Simulation summary

| compound | symmetry | case | theory | remark | result | measured |
|---|---|---|---|---|---|---|
| galena (PbS) | Fm-3m | - | r2SCAN+D3 | of the electrons alone, at long wavelengths | refractive index (RI) 3.79; birefringence 0.000 | refractive index 4.1 (rock salt, 300 K) |
| CeTe₃ | #63 | - | MS2 | - | mean atomic volume 31 Å³/atom | CeTe3 (Ama2): volume 31.13 Å³/atom (diffraction) |
| Tl₃CuNb₂Se₁₂ | #14 | - | r²SCAN | - | cohesion energy 3.51 eV/atom | - |
| Cs₂CrO₄ | #62 | - | r²SCAN | - | enthalpy of formation -2.2 eV/atom | formation enthalpy -341.57 kcal/mol (298 K) |
| TiOBr | #59 | - | B3LYP | it relaxed far from the starting structure; in its own antiferromagnetic order | net spin moment 0.0 μ_B/atom | - |
| Sn₂Ta₂O₇ | #227 | - | PBE | - | a 10.719 angstrom | a = 10.47 Å (diffraction) |
| CsSmGeSe₄ | #19 | using the r2SCAN-rVV10 relaxed structure | HISS | 4f levels left out | calculated minimum vertical gap between the valence and conduction bands 2.98 eV | band gap 2.2 eV (orthorhombic) |
| Co2Al5 | P63/mmc | - | revPBE+D3 | - | enthalpy of formation -0.5 eV/atom | formation enthalpy -294 kJ/mol (ε) |
| CsGdZnTe₃ | #63 | - | revPBE+D3 | - | Gd spin magnetic moment m_s 6.90 Bohr magnetons | - |
| L12 Fe3Pt | Pm-3m | - | AM05 | - | Fe spin magnetic moment m_s 2.13 Bohr magnetons; Pt spin magnetic moment m_s 0.04 Bohr magnetons | ordered moment 2.7 μB (for Fe), ordered moment 0.5 μB (ordered fcc, for Pt) |
| wurtzite MgTe | - | using the r2SCAN-rVV10 relaxed structure | G0W0@HSE06 | - | calculated energy band gap 4.2 eV | band gap 3.49 eV (β, wurtzite, direct) |
| D022 NbAl₃ | #139 | - | vdW-DF3-opt2 | - | enthalpy of formation -0.4 eV/atom | - |
| tetragonal Mn₂Sb | #129 | - | PBEsol | - | enthalpy of formation 0.1 eV/atom | formation enthalpy -27 kJ/mol (give or take 0.015, at 298 K, by direct synthesis calorimetry) |
| orthorhombic Sb2Se3 | Pnma | on the r2SCAN+rVV10 structure | PBEsol | on the structure from r²SCAN+rVV10 | clamped-ion dielectric permittivity ε(∞) 17.9 | electronic permittivity 15.1 (Sb2S3 type, single crystal, along c, 90 K, infrared reflectivity) |
| 1T-ZrSe₂ | - | - | r²SCAN | the highest of several in any direction | LO(Γ) frequency 260 cm-1 | - |
| Mn₃Al₂Si₃O₁₂ garnet | - | - | HSEsol | - | mean atomic volume 10 Å³/atom | volume 9.83 Å³/atom (293 K, diffraction) |
| BaAl₄Se₇ | #7 | - | HSE06+D3 | - | calculated energy band gap 3.3 eV | - |
| PdCrO₂ delafossite | - | - | PBE+D3 | in its own antiferromagnetic order | net spin moment 0.0 μ_B/atom | - |
| rock salt BaSe | - | - | r²SCAN | - | enthalpy of formation -2.4 eV/atom | formation enthalpy -89 kcal/mol, or -1.93 eV/atom (298.15 K) |
| SrO₂ | #139 | - | MACE-MPA-0 (a learned potential that was trained on PBE), at its own relaxed structure and not DFT's | - | mean atomic volume 15 Å³/atom | volume 13.76 Å³/atom (diffraction) |
| BaLa₂ZnO₅ | #140 | - | r2SCAN+D3 | - | enthalpy of formation -3.1 eV/atom | - |
| 1T-GeI₂ | - | using the r2SCAN-rVV10 relaxed structure | DD-RSH-CAM with spin-orbit coupling | - | calculated minimum vertical gap between the valence and conduction bands 2.69 eV | band gap 2.59 eV (optical measurement) |
| Ba₆Al₄(B₆O₁₃)(B₆O₁₄)(BO₃)₂ | #2 | - | PBE | - | enthalpy of formation -2.7 eV/atom | - |
| NaMnF3 | Pnma | - | r2SCAN+D4 | - | mean atomic volume 12 Å³/atom | volume 12.76 Å³/atom (diffraction) |